Calculated properties

When hexagonal MgZn6In [#187] is calculated with HSE06, the E_form is 0.04 eV/atom.
When Ag3AuTe2 [R32] is calculated with r2SCAN+D4, the E_form is 0.00 eV/atom.
We ran optPBE-vdW on trigonal ordered Rb0.5K0.5CuSe [#164] and found that its E_form is -0.74 eV/atom.
We ran SevenNet-l3i5 (machine-learned potential) on rhombohedral K2FBr [#166] and found that its E_form is -2.25 eV/atom.
We ran HSE06 on monoclinic Nb6Cu5Rh [#12] and found that its E_form is 0.03 eV/atom.
We ran PET-OMAD-S (machine-learned potential) on cubic Ga4As3Bi [#215] and found that its E_form is -0.17 eV/atom.
We ran r2SCAN on tetragonal Ni2CuGa4 [#139] and found that its E_form is -0.21 eV/atom.
When In2Al3As4Sb [R3m] is calculated with r2SCAN, the E_form is -0.43 eV/atom.
We ran HSE06+D3(BJ) on NbSe3S8 [C2] and found that its E_form is -0.08 eV/atom.
We ran optB88-vdW on tetragonal MgHfPd [#129] (remark: doubtful: it includes the strain energy of another functional's geometry) and found that its E_form is -0.56 eV/atom.
We ran rVV10 on Al2GaP3Ge3S3 [P31m] and found that its E_form is -0.48 eV/atom.
We ran LAK on cubic Ag2Sb [#225] and found that its E_form is 0.10 eV/atom.
We ran PBEsol on tetragonal RuGa2 [#139] and found that its E_form is -0.36 eV/atom. In experiments on RuGa2 (Fddd), the formation enthalpy is -123 kJ/mol (give or take 0.017, by direct synthesis calorimetry).
We ran HSE06 on Ga4P3Sb [I-42m] and found that its E_form is -0.41 eV/atom.
We ran WC on trigonal Ag2AuSn2 [#156] (remark: doubtful: it includes the strain energy of another functional's geometry) and found that its E_form is -0.01 eV/atom.
When monoclinic ordered SrSe0.2S0.6Te0.2 [#8] is calculated with WC (remark: doubtful: it includes the strain energy of another functional's geometry), the E_form is -2.05 eV/atom.
We ran HSE06 on tetragonal IrAgSn4 [#123] (remark: doubtful: it includes the strain energy of another functional's geometry) and found that its E_form is -0.10 eV/atom.
When trigonal Y2LuAuZn2 [#164] is calculated with PBEsol, the E_form is -0.52 eV/atom.
We ran PET-OMat-S+D3(BJ) (machine-learned potential) on monoclinic GaIBr [#12] and found that its E_form is -0.85 eV/atom.
We ran TM on Ti4N3O [Cmmm] and found that its E_form is -2.05 eV/atom.
We ran rSCAN on hexagonal LiSrAs [#187] and found that its E_form is -1.10 eV/atom.
We ran MACE-MPA-0+D3(BJ) (machine-learned potential) on trigonal CaMg2Te3 [#164] and found that its E_form is -1.11 eV/atom.
We ran r2SCAN on tetragonal WNi3Ga2 [#123] and found that its E_form is -0.21 eV/atom.
When tetragonal WRu2Ni [#123] is calculated with SOGGA, the E_form is -0.04 eV/atom.
When tetragonal ordered CuIn0.2Al0.8 [#123] is calculated with optB86b-vdW (remark: doubtful: it includes the strain energy of another functional's geometry), the E_form is -0.08 eV/atom.
When hexagonal Cr2N is calculated with rSCAN (remark: doubtful: it includes the strain energy of another functional's geometry), the E_form is -0.26 eV/atom. In the lab, it shows a formation enthalpy of -31 kcal/mol (hexagonal close-packed, N superlattice, 298 K).
When orthorhombic Rh5Sn [#65] is calculated with PBEsol, the E_form is -0.16 eV/atom.
We ran PBEsol on tetragonal CSi2 [#141] and found that its E_form is 0.17 eV/atom.
When orthorhombic Cs2Na2TiTe4 [#21] is calculated with MS2 (remark: doubtful: it includes the strain energy of another functional's geometry), the E_form is -0.99 eV/atom.
We ran PBEsol on cubic ScZnCoGa [#216] and found that its E_form is -0.32 eV/atom.
We ran OFR2 on rhombohedral Pb2AsI [#166] and found that its E_form is -0.43 eV/atom.
We ran SCAN on orthorhombic V3Li [#65] (remark: doubtful: it includes the strain energy of another functional's geometry) and found that its E_form is 0.17 eV/atom.